First-principles data

Compound & Space group & System & expt. & Functional & Remark & Result \\
\hline
Nd2Hf2O7 & Fd-3m & - & - & r2SCAN & - & electronic permittivity by r2SCAN 4.28 \\
Sc2TiO5 & Cmc21 & - & - & r2SCAN & - & flatness of the equilibrium shape 1.2; share of the equilibrium shape on its main form of face 46 %; mean surface energy of the equilibrium shape 1.005 J/m²; sphericity of the equilibrium shape 0.86 \\
YZrBi & I4/mmm & - & - & r²SCAN+rVV10 & - & elongation of the equilibrium shape 1; flatness of the equilibrium shape 1.201; share of the equilibrium shape on its main form of face 49 %; mean surface energy of the equilibrium shape 1.17 J/m²; formation energy of a 5 nm particle -0.457 eV per atom; sphericity of the equilibrium shape 0.92 \\
3R-NbS2 & - & - & bulk modulus 57 GPa (3-layer polytype, powder X-ray diffraction in a diamond anvil cell to 14 GPa) & r²SCAN+D4 & - & bulk modulus 48 GPa \\
ordered BiSbTe1.5Se1.5 & R3m & - & - & HSE06+D3 & - & net moment 0.0 μB/atom \\
PbYCuS3 & Pnma & - & - & r2SCAN & - & shear modulus 31 GPa; Young's modulus 79 GPa \\
Hf4TiN4 & I4/m & - & - & r2SCAN & - & volume 12 Å³/atom \\
ordered Mg0.25Hg0.75Se & P-43m & Ag interstitial defect & - & the study of a defect (r²SCAN+rVV10, against HSE06's band edges) & - & defect's formation energy in mid-gap, under the growth that favours it 0.20 eV; interstitial's formation energy in mid-gap, from its element 0.20 eV \\
Ni3Ir & I4/mmm & - & - & r2SCAN & - & energy of formation 0.0 eV/atom \\
BaGa2Sb2 & Pnma & P interstitial defect & - & the study of a defect (r²SCAN+rVV10, against HSE06's band edges) & - & defect's formation energy in mid-gap, under the growth that favours it 2.28 eV; interstitial's formation energy in mid-gap, from its element 1.56 eV \\
Y15Au16In & Fm-3m & spin-restricted & - & r2SCAN & - & energy of formation -0.9 eV/atom \\
Ag8Hg4CoGe3O16 (100) & C2 & - & - & r2SCAN & perhaps lowered by a distortion & surface energy 0.6 J/m2 \\